First-principles data

| Formula | Space group | Case | Functional | Result | expt. |
|---|---|---|---|---|---|
| Hf2VSiO8 | P-4m2 | at p = 1.5 GPa | DFT-r2SCAN | maximum atom-resolved spin moment 1.079 Bohr magnetons | - |
| Zn2Ta2VO8 | C2/c | - | PBE+U | maximum atom-resolved spin moment 2.660 Bohr magnetons | - |
| Ag5HgVO6 | P-31c | - | PBE+U | maximum atom-resolved spin moment 0.000 Bohr magnetons | - |
| InCrO3 | R3c | +2% biaxial strain in the (11-20) plane, other dimensions held | DFT-PBE | maximum atom-resolved spin moment 2.724 Bohr magnetons; ΔE vs. the undeformed cell 9.747 meV atom⁻¹; avg. in-plane stress (+ = tension) 6.994 GPa | InCrO3 (Pnma): ordered moment 2.5 μB (for Cr, at 1.5 K, by neutron diffraction, on a polycrystal) |
| NaPdVF6 | P31c | - | DFT-r2SCAN | maximum atom-resolved spin moment 1.660 Bohr magnetons | - |
| K3LiVO4 | C2/c | - | PBE+U | maximum atom-resolved spin moment 0.960 Bohr magnetons | - |
| Bi2TiFeO6 | Amm2 | - | DFT (LDA) | maximum atom-resolved spin moment 3.678 Bohr magnetons | - |
| KTiSSe | Pmm2 | - | DFT-r2SCAN | maximum atom-resolved spin moment 0.796 Bohr magnetons | - |
| WTi3O8 | Cmmm | - | DFT-PBE | maximum atom-resolved spin moment 0.143 Bohr magnetons | - |
| Na3Tl3CoO4 | P63mc | - | PBE+U | maximum atom-resolved spin moment 2.590 Bohr magnetons | - |
| VF2 (vanadium difluoride) | P42/mnm | biaxially strained by +0.5% in the (001) plane | WC+U | maximum atom-resolved spin moment 2.475 Bohr magnetons | - |
| KCrAs2S7 | C2 | - | DFT-HSE06 | maximum atom-resolved spin moment 2.939 Bohr magnetons | - |